- Ba3SrRh4Co4Sn8 [I4mm, tetragonal]: PBEsol volume 21.4 Å3/atom
- Fe3Co3NiPt [C2/m, monoclinic]: N12 volume 11.5 Å3/atom
- Mn2Fe3 [C2/m, monoclinic]: MACE-MPA-0 (machine-learned potential) volume 10.9 Å3/atom
- Sr2Sc2O5 [C2/m, monoclinic]: r2SCAN+rVV10 volume 14.4 Å3/atom
- ScHCl [R-3m, rhombohedral]: r2SCAN+D3(BJ) volume 15.2 Å3/atom
- CoNi2Pt2Pd [I-4m2]: PET-OMat-S (machine-learned potential) volume 13.3 Å3/atom
- Pt8Al [I4/mmm, tetragonal]: PBEsol volume 14.8 Å3/atom
- RbAgI2 [I-4m2, tetragonal]: SevenNet-0 (machine-learned potential) volume 41.0 Å3/atom
- ZrVCu2Ga4 [P4mm, tetragonal]: r2SCAN (remark: doubtful: the cells may be in different spin or electronic states, so their differences needn't come from the stated change) volume 15.2 Å3/atom
- Sr2Bi2O2Te3 [C2/m, monoclinic]: MACE-MPA-0+D3(BJ) (machine-learned potential) volume 27.5 Å3/atom
- Mg6STe4Se [C2]: PET-OMat-S (machine-learned potential) volume 24.3 Å3/atom
- Ag2In2Sn [P4/mbm]: PBEsol volume 21.8 Å3/atom
- TiV6Mn2 [C2/m, monoclinic]: PBEsol volume 12.5 Å3/atom
- tetragonal calcium chloride: r2SCAN+D3(BJ) volume 28.0 Å3/atom; vs experimental value: CaCl2 (Pnnm): volume 28.09 Å³/atom (diffraction)
- monoclinic scandium oxyfluoride [P2_1/c, monoclinic]: PET-OMAD-S (machine-learned potential) volume 11.3 Å3/atom; vs experimental value: volume 11.46 Å³/atom (diffraction)
- Cu2SiS2Se [Imm2, orthorhombic]: PBEsol volume 18.2 Å3/atom